* PtS(101) [P42/mmc], 18.1 Å film: rev-vdW-DF2 electron affinity (EA) 5.23 eV
* CdSnSiGeO7 [P1]: DFT-r2SCAN (remark: doubtful) directional harmonic mean hole mass ⟨1/m_h*⟩⁻¹ 2.774 m₀
* 3R-MoSe2: DFT-PBE calculated direct band gap 1.550 eV; vs lab value: MoSe2 (2H, P63/mmc): smallest direct gap = 1.69 eV (single crystal, 77 K, A exciton series limit, E perpendicular to c, exciton absorption series)
* In5P3Sb2(11-20) [R3m], 8.7 Å film: DFT-r2SCAN IP 5.12 eV
* CrBr2Cl, nanosheet: SevenNet-l3i5 (machine-learned potential) (remark: doubtful: the cell and its end members may not have kept one structure) E_mix (reference: CrCl3 and CrBr3 sheets of the same type) 7.246 meV atom⁻¹
* Ti2Ag(110) [I4/mmm], 4.0 Å film: DFT-r2SCAN mean density of states in a window of roughly ±0.2 eV centred on E_F 1.533 states/eV per atom
* ScAlO3 [R32]: DFT-PBEsol ΔE_f -3.45 eV atom⁻¹
* CsRbO2 [Imm2], neutral Rb interstitial, 32-atom cell: DFT-PBE calculated widest DOS gap near the Fermi level E_F 1.814 eV, calculated gap between the highest occupied and lowest unoccupied levels 0.000 eV
* β-HgS(110), 6.2 Å film: PET-OMat-S+D3(BJ) (machine-learned potential) E_surf 0.39 J m-2
* zinc-blende AlP [F-43m], (110) surface, 5.8 Å film: DFT-PBEsol nearest-neighbor distance averaged over all atoms 2.342 Å, distance between the top and bottom atomic planes of the slab 4.243 Å, minimum interatomic distance 2.324 Å
* Mg2CdZnO4(11-20) [R3m], 4.7 Å film: vdW-DF electron affinity (EA) 4.03 eV
* Hf3ZrN4(100) [Imm2], 7.9 Å film: DFT-PBE E_surf 2.48 J m-2
* Al2InGa3Sb6(010) [Cm], 13.1 Å film: DFT (LDA) (remark: doubtful: it includes the strain energy of another functional's geometry) E_surf 0.67 J m-2
* RbLaF4 [R-3m]: DFT (LDA) (remark: doubtful) directional harmonic mean hole mass ⟨1/m_h*⟩⁻¹ 3.528 m₀
* CrB-type CaSi(001), 15.6 Å film: DFT-PBE nearest-neighbor distance averaged over all atoms 2.747 Å, distance between the top and bottom atomic planes of the slab 14.11 Å, minimum interatomic distance 2.390 Å
* AlB2-type VB2 [P6/mmm]: DFT-PBEsol cell parameter a 2.981 Å, lattice parameter c 2.988 Å; vs lab value: a = 2.998, c = 3.057 Å (AlB2 type)
* Pt2GeSi(010) [Pmc21], 11.9 Å film: DFT-PBE calculated bandgap 0.00 eV
* GaAl3O6 [R3], neutral O vacancy (site 2 of 2), 40-atom cell: DFT-PBE mean radial displacement of the defect's first coordination shell (positive outward) -0.026 Å, largest atomic shift in the host crystal 0.202 Å
* CuInSnO4 [Imma]: vdW-DF-cx (remark: doubtful: it includes the strain energy of another functional's geometry) ΔE_f -1.32 eV atom⁻¹
* HfZr2N3 [P-3m1], C-on-N substitution (CN) (next to 6 Zr), 16.7% C: DFT (LDA) mean density of states in a window of roughly ±0.4 eV centred on E_F 0.291 states/eV per atom
* Cu4Zn [I4/m], Au-on-Zn substitution (AuZn), 25% Au: DFT-PBE cell parameter a 5.842 Å, lattice parameter c 3.697 Å, average distance from the impurity site to the 12 nearest atoms 2.654 Å, relative change in volume per atom 1.788 %
* Mo3S4Se2, neutral Mo vacancy (next to 3 S and 3 Se) in a sheet, 27-atom cell: DFT-PBEsol IP 5.31 eV
* HfTiSn2O8 [P3m1]: DFT-PBE (remark: doubtful: the cell and its end members may not have kept one structure) ΔH_mix relative to HfTi3O8 (P3m1) and HfSn3O8 (P3m1) -24.85 meV atom⁻¹
* HfTiSn2S8 [P1], Bi-on-Sn substitution (BiSn) (site 2 of 2), 1 in 4: PBE+D3(BJ) mean density of states in a window of roughly ±0.4 eV centred on E_F 0.182 states/eV per atom
* GeSi4C(010) [Imm2], 5.5 Å film: DFT-PBEsol E_surf 1.40 J m-2
* RuFe2Ni(110) [P4/mmm], 8.4 Å film: DFT-PBEsol (remark: doubtful: the cells may differ in a second way, such as a distortion that only some of them made, so their differences needn't come from the stated change) magnetic moment 1.21 Bohr magnetons per atom
* 4H-SiC(10-10), 10.7 Å film, hydrogen-capped: PW91 (remark: doubtful: it includes the strain energy of another functional's geometry) excess energy per unit surface area vs. the bulk and free H2 molecules -0.085 J m-2
* 1T-HfSe2, nanosheet, 2 layers: PBE0@PBE calculated bandgap 1.86 eV; vs lab value: bulk HfSe2 (P-3m1): band gap = 1.31 eV (20 K, transmittance and thermoreflectance)
* tetragonal BaO2(001), 6.9 Å film: DFT (LDA) (remark: doubtful: it includes the strain energy of another functional's geometry) E_surf 0.43 J m-2
* Tl2Ga2Se3Te [P3m1], Hg-on-Tl substitution (HgTl) (next to 3 Se and 1 Tl), 1 in 8: DFT (LDA) (remark: doubtful) total spin magnetic moment of the cell 0.000 μ_B, maximum local spin moment 0.000 μ_B
* Ge2Si3 [P-1], Sb-on-Si substitution (SbSi) (next to 3 Ge and 1 Si), 1 in 18: DFT-r2SCAN (remark: doubtful: it includes the strain energy of another functional's geometry) substitution energy E_sub 1.10 eV
* CSi7 [Amm2], neutral Si-on-C antisite (SiC), 32-atom cell: DFT (LDA) mean density of states in a window of roughly ±0.4 eV centred on E_F 0.081 states/eV per atom